PBE run on trigonal Mo2CrN3 [P-3m1], under an applied pressure of 1.5 GPa finished: near-Fermi-level density of states (DOS, window half-width ≈ 0.2 eV) = 0.613 states/eV per atom, DOS spin polarization near E_F = 31.73 %, largest single-site spin moment (m_max) = 2.365 μ_B
r2SCAN run on lisitsynite (KBSi2O6), under an applied pressure of 3 GPa finished: distance from K to its farthest first-shell neighbor = 2.615 angstrom, relative volume variation = -4.337 %
PBEsol run on hexagonal TiWN2 [P-6m2], (0001)-plane biaxial strain: +1% finished: volume = 9.8 Å^3/atom
PET-OMAD-S (machine-learned potential) run on cubic Nb4AlTe8 [F-43m] finished: volume = 26.2 Å^3/atom
LDA run on PtMnSb [I-4m2] (remark: not the ground state) finished: formation energy per atom = -0.10 eV per atom
r2SCAN run on Li2Ag2Sn2Sb3As [Fmm2] finished: near-Fermi-level density of states (DOS, window half-width ≈ 0.2 eV) = 0.142 states/eV per atom
PET-OMat-S (machine-learned potential) run on CoAgCu2 [R-3m] finished: bulk elastic modulus = 132 GPa
r2SCAN run on rhombohedral MgCdGeSiO6 [R3], (0001)-plane biaxial strain: +1.5% finished: harmonic average of the effective mass of holes over crystal directions = 2.097 mₑ, energy difference ΔE with respect to the unstrained lattice = 6.362 meV/atom, direction-averaged in-plane stress σ_ip (positive for tension) = 7.008 GPa
PBEsol run on IrCo2CuAl2 [P-4m2] (remark: not the ground state) finished: volume = 14.9 Å^3/atom
r2SCAN run on orthorhombic Cd3Mg4O7 [Imm2], under uniaxial strain of -0.5% in the [010] direction finished: distance from Cd to its farthest first-shell neighbor = 2.221 angstrom, average transverse strain = 0.177 %
mBJ run on cesium silver indium chloride double perovskite [Fm-3m], under uniaxial strain of +2% in the [111] direction, other dimensions fixed finished: effective mass of electrons = 0.40 mₑ
optB88-vdW run on trigonal GePtS2Se2 [P3m1] (remark: doubtful: it includes the strain energy of another functional's geometry) finished: formation energy per atom = -0.30 eV per atom
GFN1-xTB (tight binding) run on brookite titanium dioxide [Pbca], (001)-plane biaxial strain: -1.5% finished: volume = 9.4 Å^3/atom [experiment: unstrained TiO2 (Pbca): volume = 10.72 Å³/atom (diffraction)]
PBE+D3(BJ) run on monoclinic MoReS2Se2 [Cm], under uniaxial strain of -0.8% in the [010] direction finished: distance from Mo to its farthest first-shell neighbor = 2.563 angstrom, average transverse strain = 0.198 %
LAK run on triclinic In2Al2As2SbP [P1], P1 ordering, 56% unlike pairs (remark: doubtful: it includes the strain energy of another functional's geometry) finished: formation energy per atom = -0.44 eV per atom
PBE+D3(BJ) run on B2NP [Pmm2], at 0.5 GPa finished: lattice parameter along the a axis = 2.823 angstrom, cell length b = 6.639 angstrom, unit-cell parameter c = 5.029 angstrom, calculated density = 2.347 g/cc, mean distance to the closest neighbouring atom = 1.556 angstrom, shortest bond length from B to its first coordination sphere = 1.448 angstrom
PET-OMat-S (machine-learned potential) run on orthorhombic HfZr2TiSi4 [Pmm2] finished: wavenumber of the lowest-lying optical phonon at the Brillouin zone centre (negative if imaginary) = -80.65 1/cm
PBE run on Mo (molybdenum) finished: bulk elastic modulus = 267 GPa [experiment: bulk modulus = 262 GPa (bcc, single crystal, 300 K, adiabatic)]
GW (G₀W₀@LDA) run on B2 cesium chloride, (001)-plane biaxial strain: +0.75% finished: calculated smallest valence-to-conduction band gap at the same k-point = 7.766 eV [experiment: unstrained CsCl (CsCl type, Pm-3m): band gap = 8.3 eV (mostly low-temperature values)]
LDA run on γ-germanium telluride [Pnma] (remark: doubtful) finished: formation energy per atom = -0.09 eV per atom [experiment: GeTe (R3m): formation enthalpy = -7.8 kcal/mol, or -0.169 eV/atom (298 K)]
PBEsol run on tetragonal BaPdNiAs2 [I-4m2], (110)-plane biaxial strain: +1% finished: out-of-plane strain normal to (110) = -1.075 %
PBE run on rhombohedral Hf2TiNbN4 [R3m] finished: near-Fermi-level density of states (DOS, window half-width ≈ 0.2 eV) = 0.370 states/eV per atom
PBE run on orthorhombic ScInN2 [Pmmn] finished: lattice parameter along the a axis = 3.280 angstrom, cell length b = 4.624 angstrom, unit-cell parameter c = 6.485 angstrom, calculated density = 6.340 g/cc, mean distance to the closest neighbouring atom = 2.264 angstrom
LDA run on trigonal Mg2ZnO3 [P-3m1], +2% (0001) biaxial strain, out-of-plane dimension fixed (remark: without LO-TO splitting) finished: highest Γ-point phonon frequency = 605 1/cm